{"formula": "Heusler TiCo2Al", "sg": "Fm-3m, no. 225", "case": "+3.6% biaxial strain in the (001) plane, other dimensions held", "xc": "SevenNet-0 (machine-learned potential)", "lowest q = 0 optical phonon frequency ν_opt (minus sign if imaginary) [cm-1]": 87.58}
{"formula": "Ba2ZrTiO6", "sg": "Fm-3m", "case": "+1.5% uniaxial strain along [111]", "xc": "optB88-vdW", "volume [Å^3/atom]": 14.2}
{"formula": "Cu2SiS3", "sg": "Cmc21, no. 36", "case": "-1% uniaxial strain along [100]", "xc": "DFT (LDA)", "calculated lowest direct bandgap [eV]": 1.422, "lab value": "unstrained Cu2SiS3 (Cc): band gap 2.56 eV (powder)"}
{"formula": "A15 W", "case": "+1% uniaxial strain along [110]", "xc": "r2SCAN+SOC", "calculated band gap [eV]": 0.00, "lab value": "unstrained W (β, Pm-3n): band gap 0 eV (a metal, no gap)"}
{"formula": "ZrTi2Se6", "sg": "P-3m1", "case": "-2.4% uniaxial strain along [1-100]", "xc": "r2SCAN+D3(BJ)", "mean lateral strain ε_lat [%]": 0.555}
{"formula": "CdHgZn2Se4", "sg": "Cm, no. 8", "case": "+2% uniaxial strain along [100]", "xc": "PET-MAD-S 1.6+D3(BJ) (machine-learned potential)", "lowest q = 0 optical phonon frequency ν_opt (minus sign if imaginary) [cm-1]": 24.32}
{"formula": "BiIn2SbTe6", "sg": "Cm, no. 8", "xc": "optB88-vdW", "electronic density of states near the Fermi level (within about 0.2 eV) [states/eV per atom]": 0.115}
{"formula": "CdHgSb2As2", "sg": "Pm, no. 6", "xc": "r2SCAN-L", "electronic density of states near the Fermi level (within about 0.4 eV) [states/eV per atom]": 0.374}
{"formula": "ZnN6", "sg": "C2, no. 5", "case": "-2.4% biaxial strain in the (001) plane, other dimensions held", "xc": "DSH", "calculated band gap [eV]": 6.58}
{"formula": "NiTa2S2O4", "sg": "Cm, no. 8", "xc": "PBEsol+DMFT", "maximum PM-phase persistent d-shell moment [μ_B]": 1.873, "largest instantaneous d-shell moment m_inst [μ_B]": 1.914}
{"formula": "LaIrPt", "sg": "Imma, no. 74", "case": "on the lattice of LaIrNi", "xc": "HSEsol", "calculated band gap [eV]": 0.00}
{"formula": "TaWInC", "sg": "P-6m2, no. 187", "xc": "PET-MAD-S 1.6 (machine-learned potential)", "volume [Å^3/atom]": 15.1}
{"formula": "Cs2KRbTe2", "sg": "P-4m2", "xc": "DFT (LDA)", "volume [Å^3/atom]": 49.2}
{"formula": "La3Y3Al2C2", "sg": "Fmmm, no. 69", "xc": "PET-OMat-S (machine-learned potential)", "θ_D from the mean sound velocity [K]": 339.5}
{"formula": "Zn2HfSnO6", "sg": "R3, no. 146", "xc": "DFT-r2SCAN", "remark": "doubtful", "directionally averaged hole effective mass (harmonic mean) [mₑ]": 2.163}
{"formula": "Mg2SnGeP4", "sg": "I-4", "xc": "DFT-PBEsol", "θ_D from the mean sound velocity [K]": 342.7}